Simulation summary

Task: estimate the r2SCAN result for dhcp lanthanum (No. 194).
Answer: m_spin(La) 0.00 Bohr magnetons

Q: What does an optimally tuned hybrid with spin-orbit coupling give for zinc antimonate (No. 136) (on the r2SCAN structure)?
A: The computed VBM–CBM gap is 3.48 eV.
Measurements on it find a band gap of 3.31 eV (single crystal, 295 K, UV-vis absorption edge).

Task: estimate the OFR2 result for cotunnite-type calcium hydride.
Answer: computed VBM–CBM gap 3.26 eV

Task: estimate the optB86b-vdW result for distorted rutile molybdenum dioxide.
Answer: E_f -2.11 eV per atom
As measured, it has a formation enthalpy of -588.9 kJ/mol, or -2.035 eV/atom (298 K).

Q: What does r²SCAN0 give for intermetallic Pd2Al (No. 62)?
A: The volume is 14.1 Å³/atom.

Q: What does revTPSS give for hexagonal perovskite Ta4Ba5O15?
A: The computed smallest direct band-gap energy E_g,dir is 3.16 eV.

Q: What does BEEF-vdW give for bcc niobium?
A: The bulk modulus is 169 GPa.
Measurements on it find a bulk modulus of 169 GPa (298 K, isothermal, ultrasonic).

Q: What does r²SCAN0 give for kagome Fe3Sn2 (R-3m)?
A: The m_spin(Fe) is 3.13 Bohr magnetons.
Experimentally, Fe3Sn2 (R-3m) has an ordered moment of 2.1 μB (single crystal, for Fe, 5 K, saturation magnetization per Fe).

Q: What does BLYP give for orthorhombic gadolinium orthoferrite?
A: The volume is 12.1 Å³/atom.
In the lab, it shows a volume of 11.50 Å³/atom (diffraction).

Q: What does revPBE give for B33 NiZr?
A: The volume is 17.1 Å³/atom.
Experimentally, it has a volume of 16.65 Å³/atom (diffraction).

Task: estimate the B3LYP result for Li2CdGeS4 (Pmn21) (on the r2SCAN structure).
Answer: computed VBM–CBM gap 3.75 eV
When Li2CdGeS4 (Pmn21) is measured, the band gap is 3.1 eV.

Task: estimate the r²SCAN+rVV10, corrected for spin-orbit coupling result for iridium oxide (No. 136).
Answer: E_f -1.02 eV per atom
In the lab, it shows a formation enthalpy of -250 kJ/mol.